ullmannite-type PdSbS / r2SCAN+rVV10 / mean atomic volume: 20.0 Å³ per atom
Ga₂Al₂SeS₅ [Pc, no. 7] / optB86b-vdW / mean atomic volume: 22.1 Å³ per atom
alpha-lithium oxide / DFT-r2SCAN / mean atomic volume: 8.0 Å³ per atom [experimental value: volume 8.22 Å³/atom (diffraction)]
Ra₂FeNbO₆ [I4/mmm, no. 139] / DFT-r2SCAN / mean atomic volume: 14.0 Å³ per atom
Heusler TbCu₂In / DFT-r2SCAN / mean atomic volume: 17.9 Å³ per atom [experimental value: volume 18.10 Å³/atom (diffraction)]
LaAl₂Ge₂ [P3̄m1, no. 164] / DFT-PBE / mean atomic volume: 22.8 Å³ per atom [experimental value: volume 22.43 Å³/atom (diffraction)]
Mn₄Cu₃As₄ [Pm, no. 6] / DFT-r2SCAN / mean atomic volume: 15.9 Å³ per atom
CuI [P-3m1] / HSE06+D3 / mean atomic volume: 25.3 Å³ per atom [experimental value: CuI (F-43m): volume 27.74 Å³/atom (diffraction)]
Ga₄Zr₃Sn₄O₂₀ [C2/m, no. 12] / DFT-r2SCAN / mean atomic volume: 12.1 Å³ per atom
NpSn₂ [Cmmm, no. 65] / DFT-r2SCAN / mean atomic volume: 26.6 Å³ per atom
BaGaO(BO₃) [C2/c, no. 15] / DFT-r2SCAN / mean atomic volume: 15.7 Å³ per atom
Rb₃Cu₃As₂ [I4̄3m, no. 217] / r2SCAN+rVV10 / mean atomic volume: 27.0 Å³ per atom
BaNiSn [Pnma, no. 62] / DFT-r2SCAN / mean atomic volume: 25.1 Å³ per atom
CoAl₃O₆ [R3̄, no. 148] / r2SCAN+U / mean atomic volume: 8.5 Å³ per atom
boron oxyfluoride [Iba2, no. 45] / r2SCAN+D4 / mean atomic volume: 9.2 Å³ per atom
Ti₂Hg₂C [P3̄m1, no. 164] / DFT-r2SCAN / mean atomic volume: 16.1 Å³ per atom